First-principles data

[hybrid DFT (HSE06)] orthorhombic UAgKS3 (Cmcm, #63): theoretical minimum direct band gap = 2.38 eV
[hybrid DFT (HSE06)] trigonal CrGdSO6 (P-31c, #163): theoretical minimum direct band gap = 4.61 eV
[hybrid DFT (HSE06)] CaZr(PO4)2 (Pnma): theoretical minimum direct band gap = 6.37 eV, theoretical electronic band gap E_g with SOC included = 6.31 eV
[hybrid DFT (HSE06)] fülöppite (Pb3Sb8S15): theoretical minimum direct band gap = 2.26 eV, theoretical electronic band gap E_g with SOC included = 2.12 eV, theoretical smallest same-k valence-to-conduction gap with SOC = 2.12 eV [measured: band gap 1.6 eV (fülöppite)]
[hybrid DFT (HSE06)] tetragonal CrGaCoO4 (P4122, #91): theoretical minimum direct band gap = 4.26 eV
[hybrid DFT (HSE06)] NaTcBr5 (C2/c): theoretical minimum direct band gap = 1.84 eV
[hybrid DFT (HSE06)] LiCrSnCl6 (P-31c): theoretical minimum direct band gap = 2.37 eV, theoretical electronic band gap E_g with SOC included = 2.34 eV
[hybrid DFT (HSE06)] SrCmVO4 (Aem2): theoretical minimum direct band gap = 2.55 eV, theoretical electronic band gap E_g with SOC included = 2.47 eV
[hybrid DFT (HSE06)] monoclinic C6H10Cl2CuN14 (P21/c, #14): theoretical minimum direct band gap = 3.45 eV
[DFT (r2SCAN)] tetragonal Ir4Ta3LiSb4 (I-42m, #121): theoretical minimum direct band gap = 1.37 eV, theoretical electronic band gap E_g with SOC included = 0.85 eV
[hybrid DFT (HSE06)] monoclinic NaSeO2Br (P21/m, #11): theoretical minimum direct band gap = 3.10 eV, theoretical electronic band gap E_g with SOC included = 2.58 eV
[r2SCAN+rVV10] BaAl2As2 (P21/c): theoretical minimum direct band gap = 1.42 eV
[hybrid DFT (HSE06)] triclinic AlFe3Na4O8 (P1, #1): theoretical minimum direct band gap = 4.73 eV
[hybrid DFT (HSE06)] pyrochlore praseodymium ruthenate (remark: 4f levels left out): theoretical minimum direct band gap = 1.67 eV [measured: band gap 0.25 eV (at an unstated temperature, from the optical conductivity)]
[hybrid DFT (HSE06)] Rb2PdF6 (Fm-3m): theoretical minimum direct band gap = 4.61 eV, theoretical electronic band gap E_g with SOC included = 4.52 eV
[hybrid DFT (HSE06)] rhombohedral sodium hexafluoroarsenate: theoretical minimum direct band gap = 8.35 eV, theoretical electronic band gap E_g with SOC included = 8.29 eV
[hybrid DFT (HSE06)] monoclinic PdHgNa2F8 (P2/m, #10): theoretical minimum direct band gap = 3.87 eV, theoretical electronic band gap E_g with SOC included = 3.68 eV, theoretical smallest same-k valence-to-conduction gap with SOC = 3.82 eV
[DFT (r2SCAN)] Sr6N3ClF2 (P-3m1): theoretical minimum direct band gap = 2.16 eV
[hybrid DFT (HSE06)] monoclinic EuCa3N2I2 (Pm, #6): theoretical minimum direct band gap = 1.70 eV
[hybrid DFT (HSE06)] rhodonite (Mn4CaSi5O15): theoretical minimum direct band gap = 4.48 eV
[hybrid DFT (HSE06)] triclinic ZnCu3F8 (P1, #1): theoretical minimum direct band gap = 4.29 eV
[hybrid DFT (HSE06)] ZnMnGe2O6 (P21/c): theoretical minimum direct band gap = 2.78 eV
[hybrid DFT (HSE06)] monoclinic VCeBr6 (C2/m, #12): theoretical minimum direct band gap = 1.61 eV
[hybrid DFT (HSE06)] CaCd2F6 (P42/mnm): theoretical minimum direct band gap = 6.28 eV, theoretical electronic band gap E_g with SOC included = 5.96 eV